CaCrF6Li (P-31c, #163) by PBEsol+DMFT at 600 K, paramagnetic => maximum instantaneous local moment along a single axis (DMFT) 3.01 Bohr magnetons, largest long-lived local moment of the paramagnet along a single axis from dynamical mean-field theory 2.9 Bohr magnetons, E_g (DMFT, paramagnetic) 5.0 eV
ordered Ba0.25Sr0.75MnO3 (P-6m2, #187) by PBEsol+DMFT at 600 K, paramagnetic => maximum instantaneous local moment along a single axis (DMFT) 3.13 Bohr magnetons, largest long-lived local moment of the paramagnet along a single axis from dynamical mean-field theory 2.9 Bohr magnetons, E_g (DMFT, paramagnetic) 2.2 eV
MnO3Tc (Pnma, #62) by PBEsol+DMFT at 600 K, paramagnetic => maximum instantaneous local moment along a single axis (DMFT) 4.85 Bohr magnetons, largest long-lived local moment of the paramagnet along a single axis from dynamical mean-field theory 4.8 Bohr magnetons, E_g (DMFT, paramagnetic) 1.3 eV
MnNa6O4 (P6_3mc, #186) by PBEsol+DMFT at 600 K, paramagnetic => maximum instantaneous local moment along a single axis (DMFT) 4.78 Bohr magnetons, largest long-lived local moment of the paramagnet along a single axis from dynamical mean-field theory 4.8 Bohr magnetons, E_g (DMFT, paramagnetic) 2.3 eV
LuMn2O5 (Pbam, #55) by PBEsol+DMFT at 600 K, paramagnetic => maximum instantaneous local moment along a single axis (DMFT) 3.96 Bohr magnetons, largest long-lived local moment of the paramagnet along a single axis from dynamical mean-field theory 3.9 Bohr magnetons, E_g (DMFT, paramagnetic) 1.9 eV
Li4Mn3O8 (R-3m, #166) by PBEsol+DMFT at 600 K, paramagnetic => maximum instantaneous local moment along a single axis (DMFT) 3.16 Bohr magnetons, largest long-lived local moment of the paramagnet along a single axis from dynamical mean-field theory 3.0 Bohr magnetons, E_g (DMFT, paramagnetic) 2.1 eV
BaFeTeO6 (C2221) by PBEsol+DMFT at 600 K, paramagnetic => maximum instantaneous local moment along a single axis (DMFT) 4.00 Bohr magnetons, largest long-lived local moment of the paramagnet along a single axis from dynamical mean-field theory 3.9 Bohr magnetons, E_g (DMFT, paramagnetic) 0.9 eV
Na3CoO3 (P-1) by PBEsol+DMFT at 600 K, paramagnetic => maximum instantaneous local moment along a single axis (DMFT) 3.67 Bohr magnetons, largest long-lived local moment of the paramagnet along a single axis from dynamical mean-field theory 3.6 Bohr magnetons, E_g (DMFT, paramagnetic) 2.2 eV
BrCrO3Sr2 (P4/nmm, #129) by PBEsol+DMFT at 600 K, paramagnetic => maximum instantaneous local moment along a single axis (DMFT) 3.04 Bohr magnetons, largest long-lived local moment of the paramagnet along a single axis from dynamical mean-field theory 2.9 Bohr magnetons, E_g (DMFT, paramagnetic) 2.2 eV
FeO7SbY2 (Imma, #74) by PBEsol+DMFT at 600 K, paramagnetic => maximum instantaneous local moment along a single axis (DMFT) 4.73 Bohr magnetons, largest long-lived local moment of the paramagnet along a single axis from dynamical mean-field theory 4.7 Bohr magnetons, E_g (DMFT, paramagnetic) 2.5 eV
CaMnO3 (Pnma) by PBEsol+DMFT at 600 K, paramagnetic => maximum instantaneous local moment along a single axis (DMFT) 3.13 Bohr magnetons, largest long-lived local moment of the paramagnet along a single axis from dynamical mean-field theory 2.9 Bohr magnetons, E_g (DMFT, paramagnetic) 1.6 eV [measured: band gap = 1.55 eV (onset of optical conductivity)]
As2Cu5O10 (P-1, #2) by PBEsol+DMFT at 600 K, paramagnetic => maximum instantaneous local moment along a single axis (DMFT) 0.95 Bohr magnetons, largest long-lived local moment of the paramagnet along a single axis from dynamical mean-field theory 0.9 Bohr magnetons